Calculated properties

compound	space group	system	method	result	measured
ordered Cs0.5Rb0.5AuTeSe2	C2	+1% strain applied along the [100] axis	DFT-HSE06	theoretical direct band gap 2.005 eV	-
double perovskite Ba2ScTaO6	Fm-3m	-	RS-DDH	theoretical direct band gap 5.212 eV	band gap = 4.66 eV (powder, diffuse reflectance)
SrPbHf2O6	Imm2	+1% uniaxial strain along [001]	DFT-HSE06	theoretical direct band gap 4.810 eV	-
HfRuIrAl	F-43m	-	GW (G0W0@HSE06)	theoretical direct band gap 0.853 eV	-
Sc3InN4	Pm-3m	-3% uniaxial strain along [111], other dimensions held	DFT-r2SCAN	theoretical direct band gap 0.927 eV	-
ordered Mg0.4Cd0.4Hg0.2Te	R3m	(0001)-plane biaxial strain: -1.2%	GW (G0W0@r2SCAN)	theoretical direct band gap 1.461 eV	-
ordered Hg0.2Zn0.8Te	I-4m2	strained +3.6% in shear between [100] and [001]	DFT (LDA)	theoretical direct band gap 0.415 eV	-
LiFe2IO6	R3	-	WC	theoretical direct band gap 0.871 eV	-
PdPtSn2S8	P-1	+3.6% biaxial strain parallel to (100), zero out-of-plane strain	HSE06+D3(BJ)	theoretical direct band gap 1.545 eV; energy difference ΔE with respect to the unstrained lattice 32.52 meV per atom; mean in-plane stress σ∥ (positive = tensile) 6.872 GPa	-
Pb4CdSTe4	R-3m	at 2 GPa	DFT (LDA)	theoretical direct band gap 0.547 eV	-
Hf2SnS4Se2	P-3m1	strained +5.4% in shear between [0001] and [1-100]	HSE06+D3	theoretical direct band gap 1.741 eV; energy difference ΔE with respect to the unstrained lattice 0.848 meV per atom; shearing stress 0.183 GPa	-
wurtzite BeS	-	(0001)-plane biaxial strain: +1%	DFT-HSE06	theoretical direct band gap 6.120 eV	-
SiC	P3m1	-	GW (G0W0@HSE06)	theoretical direct band gap 4.288 eV	SiC (3C, F-43m): smallest direct gap = 6.0 eV (298 K)
Pb2CdS3	P-3m1	-	DFT (LDA)	theoretical direct band gap 0.581 eV	-
CsPbCl3	I4/mcm	at the lattice parameters of CsPbBr3	SG4	theoretical direct band gap 2.350 eV	-
BaMg2As2	I4/mmm	at the lattice parameters of BaMg2P2	DFT-HSE06	theoretical direct band gap 1.603 eV	-
PbTi2SnO6	Amm2	+3.6% biaxial strain in the (001) plane	DFT-r2SCAN	theoretical direct band gap 1.327 eV	-
Rb5CuSb2	R-3m	on the lattice of K5CuSb2	TASK	theoretical direct band gap 2.690 eV	-
PdP2	C2/c	-	evGW0@r2SCAN	theoretical direct band gap 0.907 eV	-
Pb2SnZnSe4	Pm	-	DFT-HSE06	theoretical direct band gap 2.052 eV	-
ordered K0.5Li0.5BeAs	P-3m1	-	rSCAN	theoretical direct band gap 1.945 eV	-
K2NaAg3Sb2	R-3m	-	r2SCAN-L	theoretical direct band gap 1.263 eV	-
GaAl2N2As	P21	-	DFT-PBEsol	theoretical direct band gap 2.152 eV	-
cubic perovskite SrSiO3	-	+3% strain applied along the [110] axis	vdW-DF-cx	theoretical direct band gap 3.326 eV	-